TiLi2Al in Fm-3m was studied in PBEsol, where its incompressibility equals 62 GPa.
AlTi$_{2}$B in P6$_{3}$/mmc (same cell size and shape as Ti$_{2}$AlC) was studied in BLYP, where its calculated energy band gap equals 0.0 eV.
Within PET-OMAD-S (machine-learned potential), ordered Nb$_{0.5}$Ta$_{0.5}$Mo in Fm-3m (remark: without LO-TO splitting) is found to have a highest-frequency Γ mode without LO–TO splitting of 241 cm⁻¹.
cubic BaF$_{2}$ in Fm-3m (uniaxial [110] strain of +3%, laterally clamped) was studied in PBE (remark: doubtful), where its directionally averaged hole effective mass (harmonic mean) equals 4.427 m0.
Within HSE06@PBE, NaCl-type MgSe (uniaxial strain ε = +1.5% along [110]) is found to have a calculated minimum direct band gap of 3.431 eV. When unstrained MgSe (zincblende, F-43m) is measured, the band gap is 4.0 eV.
Within PET-MAD-S 1.6 (machine-learned potential), ordered AlP$_{0.5}$As$_{0.5}$ in P3m1 ((0001) plane strained biaxially by +1.2%) is found to have a total energy per atom referenced to zero strain of 3.385 meV per atom and a half-trace of the in-plane stress tensor (compression negative) of 2.042 GPa.
Within HSE06@PBE, cassiterite (SnO$_{2}$) (pressurized to 12 GPa) is found to have a calculated minimum direct band gap of 3.381 eV. Experimentally, SnO2 (P42/mnm) at ambient pressure has a band gap of 3.3 eV (powder, diffuse-reflectance absorption edge).
Mg$_{3}$CaO$_{4}$ in Pm-3m was studied in PBEsol, where its atomic volume equals 11 Å³ per atom.
Within r2SCAN+rVV10, calcite CaCO$_{3}$ (pressurized to 10 GPa) is found to have a directionally averaged hole effective mass (harmonic mean) of 2.403 m0.
Within HSE06@PBE, zinc-blende CdTe in F-43m is found to have a calculated minimum direct band gap of 1.445 eV. In experiments on it, the band gap is 1.45 eV (298 K).
Ni$_{2}$CaSi$_{2}$ in I4/mmm was studied in PBEsol, where its density of states within about 0.2 eV of the Fermi energy equals 0.580 states/eV per atom, its orientationally averaged unscreened plasma frequency equals 5.425 eV, its intraband plasma energy for polarisation parallel to the basal plane equals 5.436 eV, its ω$_{p}$ ∥ c equals 5.402 eV, its (ρλ)_avg over directions equals 9.419 10⁻¹⁶ Ω m² and its ρλ perpendicular to the c-axis equals 8.735 10⁻¹⁶ Ω m².
CsCl-type CuPd (+2.4% biaxial strain in (001), no Poisson relaxation) was studied in SevenNet-0 (machine-learned potential), where its lowest zone-centre optic mode frequency (negative when imaginary) equals 168.7 cm⁻¹.